DFT results

NaSiGe₅ (Cmc2₁, No. 36) was studied in MACE-MPA-0 (machine-learned potential) (remark: doubtful: it relaxed to a cell whose proportions differ from the given one's by over 8%), where its B0 equals 52 GPa.

Within MS-PBEl, Rh8InGaAl6 (I4/mmm) is found to have a DOS within ~0.4 eV of EF of 0.358 states/eV per atom.

A S-for-Se substitution (4-fold site) in Co₄GaSe₈ (cobalt gallium selenide) (I4̄m2, No. 119) (1 in 16) was studied in optPBE-vdW (remark: doubtful: it includes the strain energy of another functional's geometry), where its ΔE_sub equals -0.39 eV.

Within LDA, intermetallic CoNi₃ (C2/m, No. 12) is found to have a magnetization M of 0.85 μ_B/atom. In experiments on Co0.25Ni0.75 (alloy, Fm-3m), the saturation moment per atom is 0.89 μB.

Within HSE06, In4AlP3Sb2 (I-4m2) is found to have a calculated maximum bandgap in the neighbourhood of the Fermi energy of 0.896 eV and a calculated occupied-unoccupied gap of 0.896 eV.

A (110) slab of intermetallic CaYPt₂ (P4/mmm, No. 123) (4.9 Å film) was studied in HSE06, where its calculated band gap Eg equals 0.00 eV.

A (100) slab of Na₂TlPO₄ (I4̄2m, No. 121) (8.4 Å film) was studied in PBEsol+D3(BJ) (remark: doubtful: it includes the strain energy of another functional's geometry), where its surface formation energy equals 0.88 J/m2.

A (100) slab of intermetallic Fe₄Co₃ (I4/mmm, No. 139) (5.6 Å film) was studied in HSE06 (remark: doubtful: it includes the strain energy of another functional's geometry), where its surface formation energy equals 2.68 J/m2.

A N-for-O substitution (site 2 of 3) in NaLi₂AsO₄ (Pmn2₁, No. 31) (1 in 16) was studied in HSE06, where its cell parameter a equals 6.938 Å, its unit-cell edge length b equals 5.245 Å, its c lattice constant equals 5.115 Å, its mean dopant–nearest-neighbour distance equals 1.772 Å and its change in average atomic volume equals 0.912 %.

A (110) slab of intermetallic IrCo₄Al₅ (P4/mmm, No. 123) (8.1 Å film) was studied in HSE06 (remark: doubtful), where its DOS within ~0.2 eV of EF equals 0.324 states/eV per atom.

V₂SnO₆ (vanadium tin oxide) (Cm, No. 8) was studied in HSE06, where its maximum atom-resolved spin moment equals 0.854 μ_B.

Rb₂TeCl₆ (I4/m, No. 87) was studied in HSE06, where its calculated band gap Eg equals 3.54 eV. As measured, Rb2TeCl6 (Fm-3m) has an optical gap of 2.38 eV (300 K, diffuse reflectance).

Zn2In4SeS7 (Pm) was studied in MACE-MPA-0+D3(BJ) (machine-learned potential), where its enthalpy of formation equals -0.65 eV/atom.

Within HSE06+D3(BJ), a Re-for-Si substitution in orthorhombic SiSe₂ (1 in 16) is found to have a calculated maximum bandgap in the neighbourhood of the Fermi energy of 1.253 eV, a calculated occupied-unoccupied gap of 1.253 eV, a net spin magnetization integrated over the cell of 1 μ_B and a maximum atom-resolved spin moment of 0.613 μ_B. Experiment gives undoped SiSe2 (phase not stated) a band gap of 2.4 eV.

Within HSE06, a (101) slab of C11b Ti₂Pd (8.8 Å film) is found to have an E_vac − EF of 3.21 eV.

Within r²SCAN, a neutral Ta-on-Nb antisite (site 3 of 4) in ordered Ta₀.₁₂₅Nb₀.₈₇₅P (Cmm2, No. 35) (32-atom cell) is found to have a DOS within ~0.4 eV of EF of 0.218 states/eV per atom.